First-principles data

[rigid-ion Morse (force field)] GeSi2O6 (C2), -1% biaxial strain in the (001) plane: V/N = 13.5 Å³ per atom
[PBEsol+D3] Al4 S1 Se2 Te1, sheet, in-plane uniaxial ε = +4%, ⊥ shortest lattice translation (remark: doubtful): CBM depth below vacuum = 4.00 eV
[DFT-r2SCAN] Ge1 Sb2 Se1 Te3, sheet (remark: doubtful): IP = 4.81 eV
[DFT-PBE] hcp nickel: incompressibility = 196 GPa; vs expt.: Ni (phase not stated): bulk modulus 186.6 GPa (120 K)
[SevenNet-l3i5 (machine-learned potential)] NaMgF3 (Pnma), +3% uniaxial strain along [100]: V/N = 11.9 Å³ per atom; vs expt.: unstrained NaMgF3 (Pnma): volume 11.18 Å³/atom (150 K, diffraction)
[DFT-PBE] H2HfWO6 (R-3): lowest optical-branch frequency at the BZ center (negative for an imaginary mode) = -1467 1/cm
[PBE0@PBE] Cd4SeTe3 (P3m1), +2% biaxial strain in the (0001) plane: calculated band-gap energy = 1.68 eV
[DFT-PBEsol] Pb1 Se5 Sn4 (I4/mmm): lattice constant a = 4.230 Å, lattice parameter c = 29.91 Å, ρ = 6.683 g/cm3, average distance from each atom to its closest neighbor = 2.961 Å
[DFT-PBE] CaF2 (Pnma): lattice constant a = 6.007 Å, unit-cell parameter b = 3.648 Å, lattice parameter c = 7.081 Å, ρ = 3.342 g/cm3, average distance from each atom to its closest neighbor = 2.334 Å; vs expt.: a = 6.018, b = 3.614, c = 7.023 Å (single crystal, single-crystal X-ray diffraction, on the paper's own axes); CaF2 (CaF2 type, Fm-3m): density 3.18 g/cm³
[PBE+U] Cd1 Mg2 O6 Zn3 (P3m1): CBM effective mass = 0.26 m_0
[rev-vdW-DF2] Ge2 Sb2 Se5 (P-3m1): enthalpy of formation = -0.26 eV/atom
[DFT-PBE] NbWO4 (Pmn21), +4.5% shear strain between [100] and [001]: DOS near EF (about ±0.4 eV) = 0.417 states/eV per atom
[DFT-PBE] Hg2AsCl (P3m1): enthalpy of formation = -0.17 eV/atom
[DFT-PBE] rutile vanadium dioxide (P42/mnm), ferromagnetic (001) planes stacked antiferromagnetically: magnetization M = 0.00 Bohr magnetons per atom
[r2SCAN+D3(BJ)] Ga1 In1 Se2 Te1 (P3m1): DOS near EF (about ±0.4 eV) = 0.258 states/eV per atom
[revPBE] Ba1 Hf1 O6 Pb1 Zr1 (Pmmm), ε_[010] = -1%, uniaxial: calculated band-gap energy = 3.45 eV